r²SCAN run on ordered ZnS0.5Se0.5 (#160), (11-20) face, thickness t = 7.9 Å finished: theoretical smallest direct gap = 2.601 eV
GGA-PBEsol run on Mg2Zn3CdO6 (#8) finished: volume = 12.5 Å³/atom
GGA-PBE run on MoCoNiCu (I-4m2), (100) surface, 7.2 Å film finished: density of states within about 0.2 eV of the Fermi level = 1.035 states/eV per atom
GGA-PBEsol run on TiNiGeV (#31) finished: volume = 13.4 Å³/atom
r²SCAN run on Al3B5N8 (#8), germanium at the aluminum position (Ge_{Al}) (site 1 of 3), 1-in-6 replacement finished: net spin moment of the cell = 0.998 μB, largest spin moment on one atom = 0.186 μB
GGA-PBE run on rock-salt HfN (Fm-3m), (001) surface, 9.0 Å film (remark: doubtful: it includes the strain energy of another functional's geometry) finished: surface energy = 1.49 J/m2
PET-MAD-S 1.6 (machine-learned potential) run on NaAsF6 (#225), (001) face, thickness t = 8.1 Å finished: surface energy = 0.15 J/m2
r²SCAN run on W3ReO12 (#123), hydrogen at the oxygen position (H_{O}) (site 2 of 5), 1-in-24 replacement finished: lattice constant a = 7.588 Å, lattice constant c = 3.791 Å, mean distance from the doped site to its 2 nearest neighbours = 1.921 Å, change in volume per atom = -0.361 %
r2SCAN+rVV10 run on PbHgS2 (#160) finished: formation energy = -0.38 eV/atom
TPSS run on ordered LiCl0.5Br0.5 (#123), (110) face, thickness t = 16.0 Å finished: ionization potential = 6.95 eV
r²SCAN run on anti-CdCl2-type Y2C, (11-20) face, thickness t = 9.0 Å finished: density of states within about 0.2 eV of the Fermi level = 0.926 states/eV per atom
TPSS run on SnO2, (110) thin film, thickness of about 7 Å, with substitution of the outermost Sn by Hf finished: electron affinity = 4.19 eV
r²SCAN run on zinc-blende AlAs (F-43m), neutral Al-on-As antisite, 32-atom cell (remark: doubtful) finished: net spin moment of the cell = 2 μB
HSE06@PBE run on α-quartz SiO2 (P3221), (0001) surface, 7.3 Å film finished: ionization potential = 9.88 eV [measured: SiO2 (amorphous): ionisation energy 9.4 eV]
PET-OMat-S (machine-learned potential) run on Fe3Ni2 (#12) (remark: without LO-TO splitting) finished: highest zone-center phonon = 284 cm-1
GGA-PBEsol run on GaAlN2 (Pmn21) finished: lattice constant a = 3.146 Å, lattice constant b = 5.447 Å, lattice constant c = 5.093 Å, density = 4.745 g/cm³, mean distance to the nearest neighbour = 1.902 Å, shortest distance between two atoms = 1.886 Å
PET-OMAD-S+D3(BJ) (machine-learned potential) run on 6H-CdI2 (#156) finished: formation energy = -0.88 eV/atom [measured: CdI2 (hexagonal): formation enthalpy -203.3 kJ/mol (298 K)]
GGA-PBEsol run on Ag2GeS3 (#36), (010) face, thickness t = 6.9 Å finished: mean distance to the nearest neighbour = 2.271 Å, distance between the film's outermost nuclei = 4.472 Å, shortest distance between two atoms = 2.123 Å
GGA-PBEsol run on NaBiTe2 (R3m), (11-20) surface, 7.9 Å film finished: theoretical band gap = 0.96 eV
PBE+D3 run on ordered Zn0.75Cd0.25P2 (#21) finished: volume = 19.6 Å³/atom
GGA-PBEsol run on Si2CGe (R3m), (11-20) surface, 10.0 Å film finished: work function = 4.48 eV
GGA-PBE run on HfZr5N6 (#12) finished: lattice constant a = 14.14 Å, lattice constant b = 3.243 Å, lattice constant c = 6.483 Å, density = 8.245 g/cm³, mean distance to the nearest neighbour = 2.273 Å, β of the conventional cell = 103.2 °
GGA-PBEsol run on beta-Si3N4 (P63/m) finished: formation energy = -1.26 eV/atom [measured: formation enthalpy -828 kJ/mol (powder, 298.15 K, fluorine combustion calorimetry)]
GGA-PBE run on Ca2Pb3SnSb2 (#115) finished: volume = 29.2 Å³/atom
GGA-PBEsol run on ordered Ge0.125Si0.875 (#6), phosphorus at the silicon position (P_{Si}) (site 6 of 14), P doping level: 7.14% finished: lattice constant a = 7.750 Å, lattice constant b = 3.875 Å, lattice constant c = 10.73 Å, mean distance from the doped site to its 4 nearest neighbours = 2.321 Å, change in volume per atom = -1.536 %
GGA-PBE run on InSb (#156), zinc at the indium position (Zn_{In}), 1-in-18 replacement finished: substitution energy = 0.38 eV
GGA-PBEsol run on YSc3O6 (#146), neutral vacancy on the scandium sublattice (V_{Sc}) (site 1 of 3), 40-atom host supercell finished: theoretical widest gap near the Fermi level = 3.904 eV, theoretical gap between filled and empty levels = 0.126 eV
GGA-PBE run on NbReSi (P-62m), (10-10) surface, 17.8 Å film finished: density of states within about 0.2 eV of the Fermi level = 0.570 states/eV per atom
r2SCAN+D4 run on ordered In0.8Al0.2P0.6Sb0.4 (#160) (remark: doubtful: it includes the strain energy of another functional's geometry) finished: formation energy = -0.29 eV/atom
GGA-PBEsol run on FeCo, (110) thin film, thickness of about 10 Å, with substitution of the outermost Co by Mn finished: density of states within about 0.2 eV of the Fermi level = 0.934 states/eV per atom, spin polarisation near the Fermi level = -25.88 %, largest spin moment on one atom = 2.903 μB
LDA run on ordered Zr0.5Ti0.5AsBr (#10), freestanding sheet, layer count 1 finished: work function = 5.08 eV
GGA-PBE run on ordered Hf0.25Zr0.75O2 (#115), tantalum at the zirconium position (Ta_{Zr}) (site 2 of 2), Ta doping level: 16.7% finished: theoretical widest gap near the Fermi level = 3.723 eV, theoretical gap between filled and empty levels = 0.000 eV